Simulation summary

ScZr [Pm$\bar{3}$m, No. 221] by DFT-r2SCAN => density ρ 4.78 g/cm3, E$_{coh}$ 4.67 eV/atom, total DOS at the Fermi energy 2.242 per eV per atom
paratellurite (TeO$_{2}$) by r2SCAN+rVV10 => density ρ 6.06 g/cm3, decomposition energy ΔE$_{d}$ (compound minus competing phases) -64 meV per atom, E$_{coh}$ 3.85 eV/atom; vs experiment: density 6.018 g/cm³ (paratellurite, X-ray), cohesive energy 3.57 eV per atom (heats of formation)
delta-NbN by DFT-r2SCAN => E$_{f}$ -1.1 eV/atom; vs experiment: NbN (phase not stated): formation enthalpy -59 kcal/mol (298 K)
CsRb(N3)Br [P4/nmm] by DFT-HSE06 => calculated energy gap 5.4 eV
RbAgTe [P4/nmm, No. 129] by r2SCAN+rVV10 => effective mass of electrons 0.18 m_e
Na$_{2}$GeSeCl$_{2}$ [Pmn2$_{1}$, No. 31] by DFT-HSE06 => calculated energy gap 1.1 eV
Sr$_{4}$In$_{3}$Ge$_{4}$ [C2/m, No. 12] by r2SCAN, for the best-conducting or the mean polarisation (remark: above a zero of ε1 at 0.64 eV that is too damped to count) => lowest plasmon energy (best-conducting or mean polarization) 12.07 eV
Sc$_{2}$(CN$_{2}$)$_{3}$ [C2/m, No. 12] by r2SCAN+D4 => density ρ 2.38 g/cm3, decomposition energy ΔE$_{d}$ (compound minus competing phases) 8 meV per atom
NaNbSi2O7·3H2O [P1] by DFT-r2SCAN => E$_{f}$ -2.0 eV/atom
Ca3Cu2S2F4 [I4/mmm] by DFT-HSE06 => calculated energy gap 3.0 eV
RbNbS3 [Cmc21] by r2SCAN+rVV10 => atomic volume 26 A^3/atom
rhombohedral SnCaN2 [R-3m, rhombohedral], start: r²SCAN by G0W0@r2SCAN => smallest vertical quasi-particle gap at the G₀W₀ level with an r²SCAN reference 2.87 eV, energy difference between the lowest direct and fundamental quasiparticle gaps (G₀W₀, r²SCAN starting point) 0.04 eV; vs experiment: band gap 2.3 eV (UV-vis diffuse reflectance)
Rh$_{2}$H$_{3}$ [P4/nmm, No. 129] by a learned potential, which relaxed it where DFT didn't => volume after relaxation with a machine-learning potential only 7.26 A^3/atom, formation energy (MLIP relaxation, no DFT) 0.153 eV/atom, energy above the convex hull after relaxation with a machine-learned potential alone 161 meV per atom
antiperovskite Nd$_{3}$InC by r2SCAN, for the best-conducting or the mean polarisation (remark: above a zero of ε1 at 0.27 eV that is too damped to count) => lowest plasmon energy (best-conducting or mean polarization) 7.27 eV
Y2BiO2 [I4/mmm] by r2SCAN+rVV10 => second-highest principal plasma energy divided by the highest 1
ordered PCl$_{1.5}$I$_{1.5}$ [P31m, No. 157] by rev-vdW-DF2 => atomic volume 38 A^3/atom
ZrSiS [R$\bar{3}$m, No. 166] by DFT-r2SCAN => net spin moment 0.0 μB/atom
CdIn2Te4 [I4/m] by r2SCAN, of the electrons alone, at long wavelengths => optical birefringence 0.145, refr. index 3.017
cubic perovskite CsCaBr$_{3}$ by r2SCAN+D3 => net spin moment 0.0 μB/atom
CaRuGe [P4/nmm] by r2SCAN+rVV10 => E$_{f}$ -0.6 eV/atom
scheelite-type SrZnF$_{4}$, temperature: 300 by DFT-r2SCAN => κ$_{L}$ along the highest-κ direction at 300 K (r2SCAN, BTE) 1.96 W/m·K, r2SCAN-BTE orientationally averaged lattice thermal conductivity at 300 K in the isotopically pure limit 1.86 W/m·K, relative weight of four-phonon processes in the scattering of heat-conducting phonons at 300 K (r2SCAN Boltzmann transport) 20 %, Λ$_{50}$ at 300 K (phonon BTE, r2SCAN) 5.9 nm
CuHfTaS$_{5}$ [P2$_{1}$/m, No. 11] by DFT-HSE06 => calculated energy gap 0.8 eV
PbO [I4/mmm, No. 139] by DFT-r2SCAN => effective mass of electrons 0.54 m_e
SrRh$_{4}$Ge$_{6}$ [P$\bar{6}$m2, No. 187], wavelength: 633, thickness: 10 by DFT-PBEsol => minimum plasma energy over polarizations 2.10 eV, spectral reflectance at 633 nm 56 %, Q$_{LSP}$ (−ε′/ε″) at 633 nm 0.11, lightness index L* 76, redness (a*) 7, CIELAB b* 6